DFT results

compound & symmetry & system & functional & remark & result & expt. \\
\hline
Sn4S2SeTe & - & sheet, on the lattice of Ge4S2SeTe & DFT-PBE & - & average electron effective mass 0.14 m_0 & - \\
Ta$_6$O$_{13}$ & C2/m & - & SevenNet-0 (machine-learned potential) & - & formation enthalpy -2.70 eV/atom & - \\
InGaP2 & P-4m2 & on the lattice of InAlP2 & DFT-PBEsol & - & directionally averaged hole effective mass (harmonic mean) 0.166 m_0 & - \\
CuTaO$_3$ & R-3c & at 6 GPa & DFT-PBEsol & - & atomic volume 10.7 Å^3/atom & - \\
SiGe & P6$_3$mc & biaxially strained by -3% in the (11-20) plane & DFT-PBEsol & - & atomic volume 20.5 Å^3/atom & - \\
AlMo & Cmmm & - & DFT-PBEsol & - & atomic volume 15.0 Å^3/atom & - \\
Li$_4$TiS$_3$O & Cmc2$_1$ & - & DFT-PBE & - & average electron effective mass 3.02 m_0 & - \\
Cu$_6$GeGa & Pmm2 & - & DFT-PBEsol & - & D(E) averaged from about 0.2 eV below to about 0.2 eV above E$_F$ 0.279 states/eV per atom & - \\
L1₀-ordered AuAg & - & - & WC & - & Drude ħω_p (rms average over x, y and z) 8.305 eV; ħω_p,ab 8.402 eV; ω$_p$ ∥ c 8.108 eV; mean ρ$_0$ × λ over crystal directions 9.370 10⁻¹⁶ Ω m²; (ρλ)_ab 8.983 10⁻¹⁶ Ω m²; ρ$_0$ × λ (∥ c) 10.25 10⁻¹⁶ Ω m² & Au0.5Ag0.5 (alloy, Fm-3m): plasma energy 9.02 eV (film, Drude term of a Drude plus two-critical-point model) \\
Ge$_2$ZrTiO$_6$ & P4mm & - & MACE-MPA-0 (machine-learned potential) & - & formation enthalpy -2.34 eV/atom & - \\
In$_3$AlGa$_2$N$_6$ & P31m & - & DFT-PBE & - & calculated E$_{gap}$ 0.48 eV & - \\
AlNbO2 & R-3m & - & DFT-PBEsol & doubtful & D(E) averaged from about 0.2 eV below to about 0.2 eV above E$_F$ 0.450 states/eV per atom & - \\
RbFeCl3 & P63/mmc & -2% biaxial strain in the (0001) plane & HSEsol & - & largest single-site spin moment (m$_{max}$) 3.634 μB & unstrained RbFeCl3 (P63/mmc): ordered moment 2 μB (for Fe, 1.6 K, neutron powder diffraction) \\
LaSO & Cmce & uniaxially strained by -1.5% along [100] & PBEsol+D3(BJ) & - & average electron effective mass 0.63 m_0 & - \\
lead sulfide (PbS) & - & 2D form & DFT-r2SCAN & - & VBM depth below vacuum 4.65 eV & - \\
W$_2$MoReS$_8$ & P-6m2 & - & vdW-DF-C09 & - & D(E) averaged from about 0.4 eV below to about 0.4 eV above E$_F$ 0.252 states/eV per atom & - \\
LuMnSi$_3$ & P6$_3$/mmc & - & DFT-PBE & - & magnetization M 0.21 Bohr magnetons per atom & - \\
Li$_6$MgO$_4$ & P6$_3$mc & - & DFT-PBEsol & - & directionally averaged hole effective mass (harmonic mean) 1.488 m_0 & - \\
TaMo2ReS8 & Pmm2 & -1% biaxial strain in the (010) plane & r²SCAN+D3(BJ) & - & atomic volume 17.8 Å^3/atom & - \\
Y$_2$PtZn & P4/mmm & biaxially strained by -0.5% in the (001) plane & DFT-r2SCAN & without LO-TO splitting & highest phonon wavenumber at q = 0 (without LO–TO splitting) 188 cm⁻¹ & - \\
Cd$_4$SSe$_2$Te & P3m1 & biaxially strained by +0.5% in the (0001) plane & Stillinger-Weber (force field) & - & E$_{strained}$ − E$_{unstrained}$ 0.440 meV atom⁻¹; average of the two in-plane principal stresses (tension taken as positive) 0.498 GPa & - \\
SiGeF$_8$ & C2/m & - & PBE+D3(BJ) & - & avg. NN distance r$_{NN}$ 1.724 Å; b-axis length 3.732 Å; average Si-site bond length (6 nearest neighbors) 1.750 Å & - \\
MgZnSe$_2$ & R-3m & - & DFT (LDA) & - & average electron effective mass 0.20 m_0 & - \\
MgIn & R-3m & - & DFT (LDA) & - & calculated E$_{gap}$ 0.00 eV & - \\
Sc$_2$Sb$_2$SeTe$_5$ & Cm & - & DFT (LDA) & doubtful: it includes the strain energy of another functional's geometry & formation enthalpy -0.61 eV/atom & - \\
Ni8GeSi3 & Pm & -3.6% uniaxial strain along [001] & DFT-PBEsol & - & D(E) averaged from about 0.4 eV below to about 0.4 eV above E$_F$ 0.407 states/eV per atom & - \\
RbPb2PBr2 & P-6m2 & +1% biaxial strain in the (0001) plane & PET-MAD-S 1.6 (machine-learned potential) & without LO-TO splitting & highest phonon wavenumber at q = 0 (without LO–TO splitting) 221 cm⁻¹ & - \\
rubidium-intercalated graphite (RbC$_8$) & - & uniaxially strained by -1.2% along [010] & DFT-PBE & doubtful & D(E) averaged from about 0.4 eV below to about 0.4 eV above E$_F$ 0.187 states/eV per atom & - \\
Ba$_2$LaFe$_3$O$_9$ & P-3m1 & - & SCAN & - & D(E) averaged from about 0.4 eV below to about 0.4 eV above E$_F$ 0.223 states/eV per atom; spin polarisation of the electronic states near the Fermi level -12.61 %; largest single-site spin moment (m$_{max}$) 3.429 μB & - \\
LuNbS6 & - & nanosheet, in-plane uniaxial ε = +3%, ⊥ shortest lattice translation & DFT-PBEsol & - & lateral strain ε$_{lat}$ (in-plane) -0.235 % & - \\
silicon (Si) & Cmcm & - & optB88-vdW & - & atomic volume 17.0 Å^3/atom & Si (Fd-3m): volume 20.02 Å³/atom (298 K, diffraction) \\
WMoRuO$_9$ & P4mm & biaxially strained by -1% in the (110) plane & DFT-PBEsol & - & lattice parameter a 3.769 Å; lattice parameter c 11.19 Å; theoretical density 5.481 g/cm3; avg. NN distance r$_{NN}$ 1.871 Å; minimum first-shell coordination distance d$_{min}$ of O 1.844 Å; maximum distance from O to its first-shell neighbors 1.888 Å & - \\